Calculated properties

Formula  Space group  Case  experimental value  Method  Remark  Theoretical smallest direct gap [eV]
MgCd3Hg2Te6  P3m1, #156  +3.6% uniaxial strain along [1-100]  -  TPSSh  -  0.695
Lu2C3N6  R32, #155  +1.5% biaxial strain in the (10-10) plane  -  BLYP  -  3.605
Cd4SSe2Te  R3m, #160  on the lattice of Hg4SSe2Te  -  HSE06 hybrid DFT  -  0.807
SnCl3Br  Pmn21, #31  at 3 GPa  -  revM11  -  9.300
In3GaTe2SeS  Cm, #8  +2.25% shear strain between [001] and [010]  -  rVV10  doubtful: the gap is so narrow that the bands may be crossed or inverted  0.052
KCs2P  Fm-3m, #225  -  -  MN15  -  2.461
SrTiO3  R3c, #161  -  SrTiO3 (cubic perovskite, Pm-3m): smallest direct gap 3.77 eV (single crystal, 300 K, spectroscopic ellipsometry)  PBEsol+U  -  2.455
K2GeCl6  I4/m, #87  +3% shear strain between [100] and [001]  -  evGW@r2SCAN  -  5.691
SiC  Pnnm, #58  at 3 GPa  SiC (cubic, F-43m) at ambient pressure: smallest direct gap 6.0 eV (300 K)  DFT (PBEsol)  doubtful: the gap is so narrow that the bands may be crossed or inverted  1.675
PbO  Pnma, #62  at 2 GPa  PbO (P4/nmm) at ambient pressure: smallest direct gap 2.84 eV (300 K, optical absorption)  LDA (VWN)  -  1.719
rutile MgF2  -  +4.5% shear strain between [001] and [110]  unstrained MgF2 (P42/mnm): band gap 12.4 eV (reflectance)  GW (G₀W₀@PBE)  -  11.35
thortveitite (Sc2Si2O7)  C2/m, #12  +2.4% biaxial strain in the (001) plane, other dimensions held  -  HSE06 hybrid DFT  -  6.369
CaMgSe2  R-3m  -  -  DD-PBE0  -  3.653
Ba4PbO5  I4  +1% biaxial strain in the (001) plane  -  TPSS  -  2.774
MgGeN2  I-42d  -2.4% biaxial strain in the (110) plane  MgGeN2 (Pna21): band gap 4.28 eV (film, optical transmittance)  HSE06 hybrid DFT  -  4.149
CdI2-type NiO2  -  +0.8% uniaxial strain along [1-100]  -  M06-SX  -  3.283